Computed values

crystal & space group & system & expt. & theory & remark & volume per atom [A^3/atom] \\
\hline
epsilon-indium(II) selenide & - & uniaxial strain ε = +2.4% along [0001] & - & HSE06+D3 & - & 30.7 \\
SrAgZn$_{2}$Si$_{2}$ & P$\bar{3}$m1 & - & - & DFT (LDA) & - & 18.2 \\
Ga$_{3}$PN$_{2}$ & Cmc2$_{1}$ & - & - & PET-MAD-S 1.6 (machine-learned potential) & - & 13.8 \\
Sc3PdGa3Ge2 & P-62m & - & - & HSE12s+SOC & - & 17.5 \\
PNO & Cc & +3% biaxial strain in the (001) plane & - & DFT-PBEsol & - & 13.3 \\
NbPt$_{3}$ & Pm$\bar{3}$m & (001) biaxial strain, ε = +1% & unstrained NbPt3 (P21/m): volume 15.35 Å³/atom (diffraction) & PBEsol+SOC & - & 15.5 \\
Cs2SeSO5 & P1 & - & - & TM & - & 23.2 \\
ordered Cd$_{0.25}$Zn$_{0.75}$Se$_{0.75}$Te$_{0.25}$ & P3m1 & uniaxial strain ε = +0.75% along [11$\bar{2}$0] & - & DFT-PBEsol & - & 25.1 \\
LaRh$_{2}$NiB & P4/mmm & - & - & DFT-PBEsol & - & 14.5 \\
HfNb$_{2}$O$_{7}$ & Pa$\bar{3}$ & under 6 GPa pressure & - & PET-MAD-S 1.6+D3(BJ) (machine-learned potential) & - & 14.9 \\
Zr$_{2}$CS (zirconium sulfocarbide) & R3m & - & Zr2CS (P63/mmc): volume 15.12 Å³/atom (diffraction) & WC & - & 15.0 \\
MgAg$_{2}$SnS$_{4}$ & P$\bar{4}$2m & (001) biaxial strain, ε = -1% & - & rVV10 & - & 24.4 \\
NaScCuAgCl$_{6}$ & R3 & - & - & DFT-r2SCAN & - & 23.2 \\
PdSb$_{2}$ (palladium diantimonide) & Pnnm & uniaxial strain ε = -1.2% along [010] & unstrained PdSb2 (Pa-3): volume 22.45 Å³/atom (diffraction) & SCAN & - & 23.3 \\
Zn4SSeTe2 & I-42m & - & - & MACE-MPA-0 (machine-learned potential) & - & 25.8 \\
NiPdAg$_{2}$O$_{4}$ & P2/m & - & - & PBEsol+U & - & 12.2 \\
Na$_{3}$ClF$_{2}$ & P$\bar{3}$m1 & - & - & SOGGA11 & - & 19.1 \\
La$_{2}$Cr$_{2}$O$_{3}$S$_{2}$ & I4/mmm & - & - & DFT-PBEsol & not the ground state; doubtful: the cells may be in different spin or electronic states, so their differences needn't come from the stated change & 14.8 \\
CaAs$_{2}$S$_{3}$O & Cm & - & - & SevenNet-l3i5 (machine-learned potential) & - & 22.8 \\
Al$_{4}$NPSbAs & I$\bar{4}$ & - & - & DFT-HSE06 & - & 19.4 \\
K$_{5}$AuBr$_{4}$ & C2/m & - & - & PET-OMAD-S (machine-learned potential) & - & 35.4 \\
TiRh$_{2}$ & Cmmm & - & - & HISS & - & 13.9 \\
ScAlGa & Cmcm & - & - & r2SCAN-L & - & 18.0 \\
Au$_{6}$Sn$_{2}$Bi$_{3}$Sb & Amm2 & - & - & MACE-MPA-0 (machine-learned potential) & - & 25.3 \\
Ca$_{2}$AuGa$_{3}$ & Cm & uniaxial strain ε = -0.8% along [001] & - & DFT-PBEsol & - & 20.5 \\
ordered Cs$_{0.5}$Rb$_{0.5}$PbI$_{3}$ & Pmn2$_{1}$ & - & - & rMS-RPBEl & - & 52.1 \\
LaIrCoO$_{6}$ & P312 & - & - & DFT-PBEsol & - & 12.5 \\
ZrNbMo & Imma & - & - & SevenNet-0 (machine-learned potential) & - & 19.5 \\
MgZnO2 & P3m1 & 3 + 3 superlattice & - & rigid-ion Morse (force field) & - & 11.8 \\
CGe$_{2}$Si$_{5}$ & I$\bar{4}$2m & - & - & DFT (LDA) & - & 17.1 \\
AlN & F-43m & +0.75% uniaxial strain along [111] & unstrained AlN (P63mc): volume 10.43 Å³/atom (diffraction) & DFT-PBEsol & - & 10.5 \\
MgIrCu$_{2}$ & P4/mmm & - & - & SCAN & - & 12.9 \\